cubic TiO2 (Fm-3m), at the lattice parameters of HfO2; PBE; bulk modulus B0 134 GPa [experiment: unstrained TiO2 (tetragonal): bulk modulus = 206 GPa (polycrystal, 293 K, isotropic average from single-crystal data)]
Mo2S3Te, 2D form, biaxial in-plane strain ε = -3%; PBEsol (remark: doubtful); electron effective mass 0.81 m_0
Cu2Cd (P63/mmc), -1% uniaxial strain along [11-20]; PBEsol; mean atomic volume 14.1 Å³ per atom
cubic FeAl (Pm-3m), -0.8% isotropic strain within the (001) plane; PBEsol; mean density of states in a window of roughly ±0.2 eV centred on EF 1.096 states/eV per atom; avg. Fermi velocity vF 3.112 10⁵ m/s; spin polarization near EF -74.29 %; highest spin moment of any atom 0.751 μ_B [experiment: unstrained FeAl (Pm-3m): ordered moment = 0 μB (for Fe)]
BaSrHf2O6 (Pmm2), +1.2% uniaxial strain along [001]; PBE; longest Ba bond length in the first coordination shell 3.015 angstrom; mean transverse strain ε_trans -0.291 %
monoclinic Ru6CoNiSi4 (Pm); PBE; theoretical E_gap 0.00 eV
hexagonal TaSiC2 (P63mc); PBE; E_form 0.09 eV/atom
RhCoCu4Al6 (P2/m); PBEsol; mean density of states in a window of roughly ±0.4 eV centred on EF 0.343 states/eV per atom
hexagonal SiGe (P-6m2); PBE; a-axis length 3.944 angstrom; unit cell dimension c 6.509 angstrom; ρ 3.815 g/cm3; mean NN distance 2.399 angstrom
monoclinic Ti2PtNiSi4 (Pm), -1% isotropic strain within the (001) plane; LDA; mean density of states in a window of roughly ±0.2 eV centred on EF 0.345 states/eV per atom; strain energy 2.113 meV/atom; average in-plane normal stress (+ tensile, − compressive) -2.185 GPa
trigonal ZrNb2N3 (P-3m1); SCAN; mean density of states in a window of roughly ±0.2 eV centred on EF 0.426 states/eV per atom
GaP; GW (G0W0 from PBE); theoretical smallest valence-to-conduction band gap at the same k-point 2.449 eV [experiment: smallest direct gap = 2.78 eV (298 K, at zone centre)]